compound  space group  system  method  remark  result  lab value
Hf<sub>4</sub>AlC<sub>3</sub>  #194  +1% biaxial strain in the (11-20) plane  MACE-MPA-0 (machine-learned potential)  -  volume per atom 14.8 Å^3/atom  -
ordered Hg<sub>0.25</sub>Zn<sub>0.75</sub>Se  #121  -  HSE06  -  theoretical lowest direct bandgap 1.591 eV; m<sub>h</sub>* (harmonic average over directions) 0.254 mₑ  -
KTlO  #12  -3.6% uniaxial strain along [010]  evGW@r2SCAN  -  theoretical energy band gap 2.39 eV  -
Ba<sub>2</sub>LaSbO<sub>6</sub>  #148  -  HSE06@PBE  -  theoretical energy band gap 5.93 eV  -
Sc<sub>3</sub>CoRh<sub>2</sub>Pt<sub>6</sub>  #12  -2.4% biaxial strain in the (001) plane  r²SCAN  -  density of states within about 0.4 eV of the Fermi energy 0.626 states/eV per atom; spin polarization near the Fermi level -10.64 %; maximum spin magnetic moment on a single atom 2.075 Bohr magnetons; ⟨σ<sub>∥</sub>⟩ (tension positive) -11.47 GPa  -
Mg<sub>5</sub>ZnSe<sub>3</sub>Te<sub>3</sub>  #156  -  TPSSh  -  theoretical energy band gap 2.50 eV  -
Li<sub>2</sub>Nb<sub>2</sub>SeS<sub>5</sub>  #8  -  r²SCAN  -  formation energy per atom -1.18 eV/atom  -
Ti<sub>3</sub>Sn  #221  -  r²SCAN  -  density ρ 6.064 g/cc; average distance from each atom to its closest neighbor 2.939 Å; unit-cell edge length a 4.157 Å; mean bond length between the Ti site and its 12 nearest neighbours 2.939 Å  Ti3Sn (P63/mmc): density 6 g/cm³
Nb<sub>8</sub>Co<sub>4</sub>SnSb<sub>3</sub>  #8  -  PBEsol  -  density of states within about 0.4 eV of the Fermi energy 0.868 states/eV per atom  -
NdZnIn<sub>3</sub>  #107  -  HSE06  -  density of states within about 0.2 eV of the Fermi energy 0.351 states/eV per atom; spin polarization near the Fermi level 47.62 %; maximum spin magnetic moment on a single atom 3.155 Bohr magnetons  -
Na<sub>2</sub>GaI<sub>3</sub>  #15  -  r²SCAN  doubtful  average electron effective mass 0.52 mₑ  -
NbV<sub>2</sub>Sn<sub>6</sub>  #21  -  PET-OMat-S (machine-learned potential)  -  formation energy per atom 0.09 eV/atom  -
Ti4O5  I4/m  -1% biaxial strain in the (100) plane  HSE06  -  density of states within about 0.2 eV of the Fermi energy 0.322 states/eV per atom; ΔE vs. the undeformed cell -4.766 meV/atom; ⟨σ<sub>∥</sub>⟩ (tension positive) 0.709 GPa  -
CsCu<sub>2</sub>P  #141  -  r²SCAN  doubtful  m<sub>h</sub>* (harmonic average over directions) 1.065 mₑ  -
Ba2RuBiO6  Fm-3m  -  HSE06  not the ground state  formation energy per atom -1.89 eV/atom  -
MoAs<sub>2</sub>  #12  +2% biaxial strain in the (010) plane  optB88-vdW  -  density of states within about 0.2 eV of the Fermi energy 0.392 states/eV per atom  -
Ti<sub>2</sub>AlO  #194  -  HISS  -  volume per atom 12.5 Å^3/atom  -
Rh<sub>3</sub>Cd<sub>2</sub>In  #123  -  HSE06  -  volume per atom 16.3 Å^3/atom  -
ScPtCo2  P4/mmm  spins parallel  r²SCAN  doubtful: it relaxed to a cell whose proportions differ from the given one's by over 8%  volume per atom 14.2 Å^3/atom  -
Ga4AlSb5  Cm  -0.75% uniaxial strain along [0001]  r²SCAN  -  ΔE vs. the undeformed cell 0.545 meV/atom; σ (uniaxial, tension positive) -0.768 GPa  -
CsKNaSb  #164  -  PBEsol  -  softest optical mode frequency at q = 0 (negative if unstable) 38.67 cm^-1  -
IrCu  #221  -  optB86b-vdW  -  volume per atom 13.0 Å^3/atom  -
NpP<sub>2</sub>  #129  -  PBEsol  without LO-TO splitting  highest Γ-point phonon frequency 318 cm^-1  -
hexagonal Al<sub>4</sub>SiC<sub>4</sub>  -  +2% uniaxial strain along [0001]  HSE06  -  theoretical lowest direct bandgap 2.698 eV; ΔE vs. the undeformed cell 5.239 meV/atom; σ (uniaxial, tension positive) 7.397 GPa  unstrained Al4SiC4 (hexagonal wurtzite-type Al4SiC4, P63mc): smallest direct gap 3.2 eV (phase modulated spectroscopic ellipsometry)